Computed values

Q: What does r2SCAN give for ordered InAs0.75Sb0.25 [P3m1, trigonal]?
A: The theoretical density is 5.546 g/cm^3, the mean nearest-neighbour (NN) spacing is 2.670 Å, the a is 4.390 Å, the unit cell dimension c is 14.46 Å and the mean bond length between the In site and its 4 nearest neighbours is 2.697 Å.

Q: What does r2SCAN+D3(BJ) give for GaAgP2Se2S4 [P1, triclinic]?
A: The theoretical density is 4.052 g/cm^3, the mean nearest-neighbour (NN) spacing is 2.184 Å, the a is 6.144 Å, the lattice constant b is 6.146 Å, the unit cell dimension c is 6.879 Å and the mean nearest-neighbour (NN) separation for sulfur is 2.031 Å.

Task: estimate the r2SCAN result for SnSiO4 [I-4] (at 7.5 GPa).
Answer: theoretical density 4.610 g/cm^3, mean nearest-neighbour (NN) spacing 1.677 Å, shortest Si–neighbor distance in the first coordination shell 1.625 Å, maximum first-shell Si–neighbour separation r_max 1.625 Å and relative volume variation -29.21 %

Task: estimate the r2SCAN+D3(BJ) result for As2Sb2SeSTe4 [P2/m, monoclinic].
Answer: theoretical density 5.946 g/cm^3, mean nearest-neighbour (NN) spacing 2.782 Å, a 7.058 Å, lattice constant b 4.045 Å, unit cell dimension c 10.19 Å and angle β between the conventional lattice vectors a and c 103.1 deg

Q: What does PBEsol give for Sn2PbCdS3Se [Pm, monoclinic]?
A: The theoretical density is 6.290 g/cm^3, the mean nearest-neighbour (NN) spacing is 2.752 Å, the a is 6.998 Å, the lattice constant b is 4.111 Å, the unit cell dimension c is 7.077 Å and the angle β between the conventional lattice vectors a and c is 108.3 deg.

Task: estimate the PBEsol result for Au2RhRu [F222, orthorhombic].
Answer: theoretical density 16.43 g/cm^3, mean nearest-neighbour (NN) spacing 2.770 Å, average distance between Rh and its 12 nearest neighbours 2.775 Å and average distance between Ru and its 12 nearest neighbours 2.775 Å

Q: What does r2SCAN give for Al2CO [I-42d]?
A: The theoretical density is 3.046 g/cm^3, the mean nearest-neighbour (NN) spacing is 1.923 Å, the a is 4.413 Å, the unit cell dimension c is 9.179 Å and the mean bond length between the O site and its 4 nearest neighbours is 1.964 Å.
In experiments on Al2CO (wurtzite type, P63mc), the density is 3.09 g/cm³ (X-ray density, x-ray diffraction).

Task: estimate the HSE06 result for magnesium peroxide (MgO2) [Cmcm, orthorhombic].
Answer: theoretical density 3.051 g/cm^3, mean nearest-neighbour (NN) spacing 1.693 Å, a 4.071 Å, lattice constant b 7.256 Å, unit cell dimension c 4.150 Å and mean bond length between the Mg site and its 8 nearest neighbours 2.157 Å
In experiments on MgO2 (Pa-3), the density is 3.3 g/cm³.

Task: estimate the r2SCAN result for WHf2Si6 [C222, orthorhombic].
Answer: theoretical density 8.735 g/cm^3, mean nearest-neighbour (NN) spacing 2.576 Å, a 4.803 Å, lattice constant b 8.444 Å, unit cell dimension c 6.650 Å and mean bond length between the W site and its 10 nearest neighbours 2.715 Å

Task: estimate the r2SCAN result for Al7Ni [C2/m, monoclinic].
Answer: theoretical density 3.457 g/cm^3, mean nearest-neighbour (NN) spacing 2.690 Å, a 9.616 Å, lattice constant b 5.538 Å, unit cell dimension c 4.750 Å and angle β between the conventional lattice vectors a and c 109.9 deg

Task: estimate the HSE06 result for Ti4La4SiGeO18 [Cm, monoclinic].
Answer: theoretical density 5.352 g/cm^3, mean nearest-neighbour (NN) spacing 1.875 Å, a 17.02 Å, lattice constant b 5.770 Å, unit cell dimension c 7.692 Å and angle β between the conventional lattice vectors a and c 111.1 deg

Task: estimate the r2SCAN result for Mo2YB6 [P6/mmm, hexagonal].
Answer: theoretical density 6.615 g/cm^3, mean nearest-neighbour (NN) spacing 1.972 Å, a 5.338 Å, unit cell dimension c 3.516 Å and mean bond length between the Mo site and its 12 nearest neighbours 2.489 Å

Task: estimate the r2SCAN result for molybdenum diarsenide (MoAs2) [C2/m, monoclinic].
Answer: theoretical density 8.008 g/cm^3, mean nearest-neighbour (NN) spacing 2.545 Å, a 9.072 Å, lattice constant b 3.329 Å, unit cell dimension c 7.744 Å and angle β between the conventional lattice vectors a and c 119.3 deg
Measurements on it find a = 9.062, b = 3.296, c = 7.715 Å (monoclinic OsGe2-type, C12/m1 setting, powder XRD, on the paper's own axes).

Q: What does HSE06 give for BiCdInBr4Cl2 [C2, monoclinic]?
A: The theoretical density is 4.247 g/cm^3, the mean nearest-neighbour (NN) spacing is 2.793 Å, the a is 7.148 Å, the lattice constant b is 12.54 Å, the unit cell dimension c is 7.217 Å and the angle β between the conventional lattice vectors a and c is 91.97 deg.

Q: What does r2SCAN give for InGa2Ca2 [Immm, orthorhombic]?
A: The theoretical density is 4.465 g/cm^3, the mean nearest-neighbour (NN) spacing is 2.857 Å, the a is 4.381 Å, the lattice constant b is 5.976 Å, the unit cell dimension c is 9.500 Å and the mean bond length between the Ga site and its 3 nearest neighbours is 2.701 Å.

Q: What does PBEsol give for copper(I) tetrabromoaluminate (CuAlBr4) [I-4, tetragonal]?
A: The theoretical density is 3.958 g/cm^3, the mean nearest-neighbour (NN) spacing is 2.341 Å, the a is 5.746 Å, the unit cell dimension c is 10.42 Å and the mean bond length between the Br site and its 2 nearest neighbours is 2.373 Å.

Q: What does r2SCAN give for MgCa5Te6 [P31m, trigonal]?
A: The theoretical density is 3.544 g/cm^3, the mean nearest-neighbour (NN) spacing is 3.003 Å, the a is 9.196 Å, the unit cell dimension c is 6.336 Å, the average distance between Mg and its 4 nearest neighbours is 2.894 Å and the average distance between Ca and its 4 nearest neighbours is 3.121 Å.

Task: estimate the r2SCAN result for RhLaLiSb [F-43m, cubic].
Answer: theoretical density 7.683 g/cm^3, mean nearest-neighbour (NN) spacing 2.963 Å, a 6.842 Å and mean bond length between the La site and its 8 nearest neighbours 2.963 Å

Task: estimate the r2SCAN result for CaSiPAs [I212121, orthorhombic].
Answer: theoretical density 3.156 g/cm^3, mean nearest-neighbour (NN) spacing 2.431 Å, a 6.680 Å, lattice constant b 6.712 Å, unit cell dimension c 8.171 Å and mean bond length between the Ca site and its 4 nearest neighbours 2.930 Å

Task: estimate the r2SCAN result for strontium tellurate (SrTeO4) [R-3m, rhombohedral].
Answer: theoretical density 6.085 g/cm^3, mean nearest-neighbour (NN) spacing 2.092 Å, a 3.798 Å, unit cell dimension c 18.30 Å and mean bond length between the Te site and its 2 nearest neighbours 1.883 Å

Task: estimate the r2SCAN result for ordered AlAs0.8Sb0.2 [R3m, rhombohedral].
Answer: theoretical density 3.829 g/cm^3, mean nearest-neighbour (NN) spacing 2.476 Å, a 4.084 Å and mean bond length between the Al site and its 4 nearest neighbours 2.504 Å

Q: What does r2SCAN give for CaZnGa6 [P4/mmm]?
A: The theoretical density is 5.831 g/cm^3, the mean nearest-neighbour (NN) spacing is 2.827 Å, the a is 4.516 Å, the unit cell dimension c is 7.314 Å and the mean bond length between the Ca site and its 12 nearest neighbours is 3.121 Å.

Q: What does HSE06 give for SnGaAlMgAs4 [I-4, tetragonal]?
A: The theoretical density is 4.449 g/cm^3, the mean nearest-neighbour (NN) spacing is 2.510 Å, the a is 5.855 Å, the unit cell dimension c is 11.75 Å, the average distance between Ga and its 4 nearest neighbours is 2.486 Å and the average distance between Al and its 4 nearest neighbours is 2.480 Å.

Q: What does r2SCAN give for AlHg2CuSe4 [I-42m, tetragonal]?
A: The theoretical density is 6.623 g/cm^3, the mean nearest-neighbour (NN) spacing is 2.483 Å, the a is 5.828 Å, the unit cell dimension c is 11.92 Å and the average distance between Se and its 4 nearest neighbours is 2.549 Å.